According to DFT (PBEsol), C14 Laves phase Fe₂Ti ((112̄0) biaxial strain, ε = +1%) has a volume of 12 Å³ per atom. When unstrained Fe2Ti (P63/mmc) is measured, the volume is 13.00 Å³/atom (diffraction).
At the DFT (PBEsol) level, VW₂TaO₈ (vanadium tungsten tantalum oxide) in Cmm2, No. 35 shows a volume of 11 Å³ per atom.
According to PBE+D3(BJ), antiperovskite SnSr₃O in Pm3̄m, No. 221 (-2% uniaxial strain parallel to [110]) has a volume of 27 Å³ per atom.
According to rev-vdW-DF2, GeBi₄Te₇ in P3̄m1, No. 164 has a volume of 33 Å³ per atom.
At the MACE-MPA-0 (machine-learned potential) level, Ti2WPdSi4 in Pm (remark: doubtful: it relaxed to a cell whose proportions differ from the given one's by over 8%) shows a volume of 15 Å³ per atom.
At the MACE-MPA-0 (machine-learned potential) level, V₂CrO₆ (vanadium chromium oxide) in I4̄2m, No. 121 shows a volume of 11 Å³ per atom.
At the DFT (PBEsol) level, HfVO4 in Pc (+2% biaxial strain in the (001) plane) shows a volume of 11 Å³ per atom.
At the DFT (PBEsol) level, Zr2TaNbN4 in Pmm2 shows a volume of 11 Å³ per atom.
At the MACE-MPA-0+D3(BJ) (machine-learned potential) level, alpha-ScHO₂ shows a volume of 10 Å³ per atom.
At the PBE+D3(BJ) level, Ti₂CTe₂ in I4/mmm, No. 139 (P = 6 GPa) shows a volume of 19 Å³ per atom.
At the PET-OMat-S (machine-learned potential) level, Mo₁₀Ge₃Si₃ in Fmm2, No. 42 (-2.4% uniaxial strain parallel to [100]) shows a volume of 15 Å³ per atom.
At the r2SCAN meta-GGA level, Sc₂In₃Al₂N₇ (scandium indium aluminum nitride) in R3m, No. 160 shows a volume of 11 Å³ per atom.
According to WC, Ga₆AsSb₅ in Cm, No. 8 ((001) biaxial strain, ε = +1%) has a volume of 28 Å³ per atom.
At the DFT (PBE) level, CuNaH₂Te₂ in Pccm, No. 49 shows a volume of 25 Å³ per atom.
According to DFT (PBE), the Ti-Ag compound Ti₃Ag in Pm3̄m, No. 221 has a volume of 17 Å³ per atom. Experiment gives Ti3Ag (P4/mmm) a volume of 17.31 Å³/atom (diffraction).
At the PET-OMat-S (machine-learned potential) level, TiMoN2 in P3m1 shows a volume of 12 Å³ per atom.